Simulation summary

[DFT (r2SCAN)] CuAu-ordered GaP0.5As0.5 (P-4m2): atomic volume = 21.5 A^3/atom
[AM05] cubic cesium chloride (Pm-3m), (110)-plane biaxial strain: -4.5%: atomic volume = 33.2 A^3/atom [measured: unstrained CsCl (Pm-3m): volume = 35.04 Å³/atom (diffraction)]
[MACE-MPA-0 (machine-learned potential)] monoclinic CoNiAl2 (P2/m), (010)-plane biaxial strain: -0.75%: atomic volume = 12.2 A^3/atom
[SevenNet-0 (machine-learned potential)] cubic NaKO (F-43m): atomic volume = 18.8 A^3/atom
[DFT (LDA)] tetragonal ordered GaP0.75As0.25 (P-4m2): atomic volume = 20.2 A^3/atom
[rigid-ion Morse (force field)] tetragonal calcium titanium oxide, uniaxial strain ∥ [110]: -3%: atomic volume = 11.1 A^3/atom [measured: unstrained CaTiO3 (I4/mcm): volume = 11.76 Å³/atom (298 K, diffraction)]
[DFT-PBE] rhombohedral PbSnBi2 (R3m): atomic volume = 34.4 A^3/atom
[DFT-PBE] α-PbO2-type stannic oxide (Pbcn): atomic volume = 12.4 A^3/atom [measured: SnO2 (P42/mnm): volume = 11.97 Å³/atom (diffraction)]
[DFT (r2SCAN)] tetragonal ordered RuGe0.5Si0.5 (P4/mmm), (110)-plane biaxial strain: -1%: atomic volume = 12.9 A^3/atom
[MACE-MPA-0 (machine-learned potential)] InGaSeTe (Ima2), +2% biaxial strain in the (001) plane: atomic volume = 30.2 A^3/atom
[r2SCAN+rVV10] tetragonal SnCdSSe (P4/mmm): atomic volume = 23.3 A^3/atom
[SevenNet-0 (machine-learned potential)] orthorhombic Mg2Zn2TeSe3 (Fmm2), (001)-plane biaxial strain: +1.5%: atomic volume = 27.0 A^3/atom
[DFT-PBEsol] orthorhombic CuVSSe (Pmm2), (001)-plane biaxial strain: +1%: atomic volume = 19.6 A^3/atom
[PET-MAD-S 1.6 (machine-learned potential)] fcc copper, under 10 GPa: atomic volume = 10.7 A^3/atom [measured: Cu (Fm-3m) at ambient pressure: volume = 11.60 Å³/atom (diffraction)]
[PBE+D3(BJ)] trigonal TiPtSSe3 (P3m1): atomic volume = 20.1 A^3/atom
[MACE-MPA-0 (machine-learned potential)] MnCoFe6 (R-3m): atomic volume = 11.6 A^3/atom
[revPBE] tetragonal SrAg2Al2 (I4/mmm): atomic volume = 23.4 A^3/atom
[DFT-PBE] tetragonal Li2NiSn2 (I41/amd): atomic volume = 18.3 A^3/atom
[DFT-PBE] Ge3Si3N8 (Cc), -0.75% biaxial strain in the (001) plane: atomic volume = 11.6 A^3/atom
[GFN1-xTB (tight binding)] wurtzite aluminum arsenide (P63mc): atomic volume = 21.7 A^3/atom [measured: AlAs (F-43m): volume = 22.67 Å³/atom (diffraction)]
[PET-OMAD-S+D3(BJ) (machine-learned potential)] InAlSb2 (P3m1), +1% biaxial strain in the (0001) plane: atomic volume = 31.0 A^3/atom
[rev-vdW-DF2] CSi2 (P3m1): atomic volume = 12.9 A^3/atom
[Tersoff (force field)] hexagonal-diamond germanium (P63/mmc), uniaxial strain ∥ [11-20]: +1.6%: atomic volume = 22.9 A^3/atom [measured: unstrained Ge (Fd-3m): volume = 22.63 Å³/atom (diffraction)]
[DFT (LDA)] hexagonal BiVC2 (P63mc), (0001)-plane biaxial strain: +2.4%: atomic volume = 17.1 A^3/atom